Calculated properties

Y₂Mn₂CoCuGe₄ (space group C222) was studied in r²SCAN, where its net moment equals 0.82 μB/atom.

Within PBEsol, FeTiF₆ (space group P-1) (using the MnTiF₆ cell parameters) is found to have a net moment of 0.00 μB/atom.

Cr3Al (space group Pm-3n) (on the lattice of Cr3Si) was studied in PBEsol, where its net moment equals 0.00 μB/atom.

Within PBEsol, FeAuF₆ (space group R-3) (using the RuAuF₆ cell parameters) is found to have a net moment of 0.38 μB/atom.

Within PBEsol+SOC, LaCoNiAs₂ (space group I-4m2) (uniaxially strained by -3% along [001]) is found to have a net moment of 0.09 μB/atom.

Within PBEsol+SOC, Fe₃Se (space group Cmcm) is found to have a net moment of 1.98 μB/atom.

Within HSEsol, MnNi3Ga2 (space group P-3m1) (+1.5% biaxial strain in the (0001) plane, other dimensions held) is found to have a net moment of 0.98 μB/atom.

HfVBr₆ (space group P-31m) was studied in r2SCAN+D3(BJ), where its net moment equals 0.00 μB/atom.

Within r²SCAN, TaV2MoSe6 (space group R3) (at 5 GPa) (remark: doubtful) is found to have a net moment of 0.30 μB/atom.

Within r²SCAN, FePtF₆ (space group R-3) is found to have a net moment of 0.50 μB/atom.

Within r2SCAN+rVV10+SOC, PtMnSe₄ (space group P2/m) (remark: not the ground state) is found to have a net moment of 0.51 μB/atom.

Within r²SCAN, cubic tetranickel nitride (under biaxial strain of +2.4% in the (001) plane) (remark: doubtful: the cells may be in different spin or electronic states, so their differences needn't come from the stated change) is found to have a net moment of 0.43 μB/atom.

FrMnCl₃ (space group P6₃/mmc) was studied in PBEsol (remark: not the ground state), where its net moment equals 1.00 μB/atom.

Within PBEsol, V₂CdCl₆ (space group C2/m) (remark: not the ground state) is found to have a net moment of 0.67 μB/atom.

LiSmS₂ (space group R-3m) ([0001], [11-20] shear strain component = +2.25%) was studied in PBEsol, where its net moment equals 1.25 μB/atom.

Within HSE06, HfCo₂Cu (space group P4/mmm) (using the HfRh₂Cu cell parameters) is found to have a net moment of 0.54 μB/atom.

Within r2SCAN+rVV10, Ni₈LiCu₃ (space group P-3m1) is found to have a net moment of 0.41 μB/atom.

BaMnSn (space group P4/nmm) was studied in HSE06, where its net moment equals 0.00 μB/atom.

Within PBEsol+SOC, Ba2IrZnO6 (space group Fm-3m) (remark: not the ground state) is found to have a net moment of 0.17 μB/atom.

MnCo₅As (space group P4/mmm) was studied in HSE06, where its net moment equals 1.87 μB/atom.

CdNiC₂O₆ (space group R-3) (under biaxial strain of +1% in the (0001) plane) was studied in HSE06, where its net moment equals 0.20 μB/atom.

MnGaGe (space group P4/nmm) (-2.4% uniaxial strain along [100]) was studied in LDA+SOC, where its net moment equals 0.66 μB/atom. Experiment gives unstrained MnGaGe (P4/nmm) a net moment of 0.553 μB/atom (at 4.2 K, from the saturation magnetisation).

Within PBEsol+SOC, RhAu (space group Fddd) is found to have a net moment of 0.37 μB/atom.

Within AM05+SOC, MnB2 (space group Cmmm) (remark: not the ground state) is found to have a net moment of 0.65 μB/atom. In experiments on MnB2 (AlB2 type, P6/mmm), the saturation moment per atom is 0.0633 μB.